Simulation summary

GGA-PBEsol run on triclinic BaGa₂S₆Si (space group P1), temperature: 300, grain: 20 finished: lattice thermal conductivity κl parallel to c at room temperature from Boltzmann transport calculations with the PBEsol functional = 0.96 W/mK
GGA-PBEsol run on ilmenite-type O₃TiZn, temperature: 300 finished: lattice thermal conductivity κl parallel to c at room temperature from Boltzmann transport calculations with the PBEsol functional = 4.86 W/mK
GGA-PBEsol run on monoclinic Ga₂O₃, temperature: 300 finished: lattice thermal conductivity κl parallel to c at room temperature from Boltzmann transport calculations with the PBEsol functional = 15.15 W/mK [experimental value: thermal conductivity = 0.2 W/(cm K), or 20 W/(m K) (β)]
GGA-PBEsol run on tetragonal Ag₂AlBSe₄ (space group I-4), temperature: 300 finished: lattice thermal conductivity κl parallel to c at room temperature from Boltzmann transport calculations with the PBEsol functional = 0.59 W/mK
GGA-PBEsol run on calcium-ferrite-type CaCo₂O₄, temperature: 300 finished: lattice thermal conductivity κl parallel to c at room temperature from Boltzmann transport calculations with the PBEsol functional = 15.39 W/mK
GGA-PBEsol run on tetragonal CuGaS₄Sn (space group I-4), temperature: 300 finished: lattice thermal conductivity κl parallel to c at room temperature from Boltzmann transport calculations with the PBEsol functional = 11.16 W/mK
GGA-PBEsol run on Cu2ZnSnS4 (space group I-4), temperature: 300, grain: 20 finished: lattice thermal conductivity κl parallel to c at room temperature from Boltzmann transport calculations with the PBEsol functional = 12.39 W/mK [experimental value: thermal conductivity = 5.1 W/(m K) (single crystal, 295 K, 3-omega method)]
GGA-PBEsol run on monoclinic Ag₂S₄SiZn (space group Pc), temperature: 300 finished: lattice thermal conductivity κl parallel to c at room temperature from Boltzmann transport calculations with the PBEsol functional = 0.81 W/mK
GGA-PBEsol run on orthorhombic La₃NTe₃ (space group Pnma), temperature: 300 finished: lattice thermal conductivity κl parallel to c at room temperature from Boltzmann transport calculations with the PBEsol functional = 0.81 W/mK
GGA-PBEsol run on TlGaTe2 (space group I4/mcm), temperature: 300 finished: lattice thermal conductivity κl parallel to c at room temperature from Boltzmann transport calculations with the PBEsol functional = 1.04 W/mK [experimental value: thermal conductivity = 0.5 W/(m K) (TlSe type)]
GGA-PBEsol run on hexagonal La₂O₂S (space group P-3m1), temperature: 300 finished: lattice thermal conductivity κl parallel to c at room temperature from Boltzmann transport calculations with the PBEsol functional = 8.76 W/mK [experimental value: thermal conductivity = 0.05 W/(cm K), or 5 W/(m K) (hexagonal, single crystal)]
GGA-PBEsol run on chalcopyrite CuGaTe2 (space group I-42d), temperature: 300 finished: lattice thermal conductivity κl parallel to c at room temperature from Boltzmann transport calculations with the PBEsol functional = 12.84 W/mK [experimental value: thermal conductivity = 8 W/(m K) (polycrystal, 295 K, laser flash with Dulong-Petit heat capacity)]
GGA-PBEsol run on Sc3GaS6 (space group R3), temperature: 300 finished: lattice thermal conductivity κl parallel to c at room temperature from Boltzmann transport calculations with the PBEsol functional = 1.95 W/mK
GGA-PBEsol run on chalcopyrite ZnSiAs2 (space group I-42d), temperature: 300 finished: lattice thermal conductivity κl parallel to c at room temperature from Boltzmann transport calculations with the PBEsol functional = 17.37 W/mK [experimental value: thermal conductivity = 14 W/(m K) (298 K)]
GGA-PBEsol run on HgCdS2 (space group P3m1), temperature: 300, grain: 20 finished: lattice thermal conductivity κl parallel to c at room temperature from Boltzmann transport calculations with the PBEsol functional = 2.04 W/mK
GGA-PBEsol run on orthorhombic AlKSb₄ (space group Pnma), temperature: 300 finished: lattice thermal conductivity κl parallel to c at room temperature from Boltzmann transport calculations with the PBEsol functional = 0.44 W/mK
GGA-PBEsol run on ilmenite-type ZnSnO3 (space group R-3), temperature: 300 finished: lattice thermal conductivity κl parallel to c at room temperature from Boltzmann transport calculations with the PBEsol functional = 5.35 W/mK
GGA-PBEsol run on 9R-BaGeO₃ (space group R-3m), temperature: 300 finished: lattice thermal conductivity κl parallel to c at room temperature from Boltzmann transport calculations with the PBEsol functional = 3.28 W/mK
GGA-PBEsol run on tetragonal AgInSe₄Zn₂ (space group I-42m), temperature: 300 finished: lattice thermal conductivity κl parallel to c at room temperature from Boltzmann transport calculations with the PBEsol functional = 2.92 W/mK
GGA-PBEsol run on zircon-type AsLuO₄, temperature: 300 finished: lattice thermal conductivity κl parallel to c at room temperature from Boltzmann transport calculations with the PBEsol functional = 11.13 W/mK
GGA-PBEsol run on chalcopyrite As₂BeSi (space group I-42d), temperature: 300 finished: lattice thermal conductivity κl parallel to c at room temperature from Boltzmann transport calculations with the PBEsol functional = 115.66 W/mK
GGA-PBEsol run on orthorhombic N₂SiZn, temperature: 300, grain: 20 finished: lattice thermal conductivity κl parallel to c at room temperature from Boltzmann transport calculations with the PBEsol functional = 60.03 W/mK
GGA-PBEsol run on zinc-blende CdSe (space group F-43m), temperature: 300 finished: lattice thermal conductivity κl parallel to c at room temperature from Boltzmann transport calculations with the PBEsol functional = 8.49 W/mK [experimental value: CdSe (hexagonal, P63mc): thermal conductivity = 6.9 W/(m K) (single crystal, along c, undoped)]
GGA-PBEsol run on orthorhombic KLi₂P (space group Pmmn), temperature: 300 finished: lattice thermal conductivity κl parallel to c at room temperature from Boltzmann transport calculations with the PBEsol functional = 1.54 W/mK